- GaAlBP<sub>3</sub> (P3m1, trigonal): WC hole mass (harmonic mean over directions) 0.273 m_e
- In<sub>2</sub>TeP (Ama2, orthorhombic): WC volume 26.4 Å³/atom
- WMoSi2C4 (P3m1), P3m1 order with 30% unlike pairs: PBEsol volume 11.5 Å³/atom
- Ca<sub>2</sub>GaSi (Amm2, orthorhombic): rev-vdW-DF2 density of states within about 0.2 eV of the Fermi level 0.316 states/eV per atom, mean Fermi velocity 4.209 10⁵ m/s
- chalcopyrite zinc silicon diarsenide (I-42d, tetragonal), (100) biaxial strain, ε = -2%: PBEsol calculated smallest direct gap 0.840 eV [expt.: unstrained ZnSiAs2 (chalcopyrite, I-42d): smallest direct gap = 2.13 eV (300 K, A transition, pseudodirect material)]
- Ba2CaHf3O9 (P-3m1): r2SCAN (remark: doubtful) formation energy -3.59 eV/atom
- YAlBN<sub>3</sub> (P3m1, trigonal): PBEsol (remark: without LO-TO splitting) highest zone-center phonon 1045 cm-1
- InAl<sub>2</sub>N<sub>3</sub> (Immm, orthorhombic): PBEsol (remark: without LO-TO splitting) highest zone-center phonon 666 cm-1
- Ti<sub>2</sub>WMoSi<sub>4</sub> (Pm, monoclinic), (001) biaxial strain, ε = +2%: LDA density of states within about 0.2 eV of the Fermi level 0.455 states/eV per atom, energy relative to the unstrained cell 11.50 meV/atom, mean in-plane stress, positive in tension 6.552 GPa
- CsCl-type AlRu, in the TiRu lattice: LDA density of states within about 0.2 eV of the Fermi level 0.910 states/eV per atom, mean Fermi velocity 4.971 10⁵ m/s
- L21 TmCu2In: r2SCAN density of states within about 0.2 eV of the Fermi level 2.233 states/eV per atom, mean Fermi velocity 1.296 10⁵ m/s, spin polarisation near the Fermi level -82.68 %, largest spin moment on one atom 1.653 μB
- zinc blende cadmium(II) telluride (F-43m, cubic): LDA calculated band gap 0.48 eV [expt.: band gap = 1.56 eV (0 K)]
- InGa<sub>2</sub>Al<sub>2</sub>N<sub>5</sub> (Cm, monoclinic): PBEsol volume 11.7 Å³/atom
- ZrPtS<sub>2</sub>Se<sub>2</sub>, isolated sheet, under an in-plane biaxial strain of +1.6%: PBEsol (remark: doubtful) electron affinity 5.23 eV
- hexagonal boron nitride, +2% strain along the [11-20] axis, no transverse cell relaxation: rev-vdW-DF2 mean distance to the nearest neighbour 1.455 Å, shortest distance from N to its first shell of neighbours 1.455 Å, longest distance from N to its first shell of neighbours 1.469 Å
- brookite (titanium(IV) oxide): SevenNet-l3i5 (machine-learned potential) volume 11.0 Å³/atom [expt.: volume = 10.72 Å³/atom (diffraction)]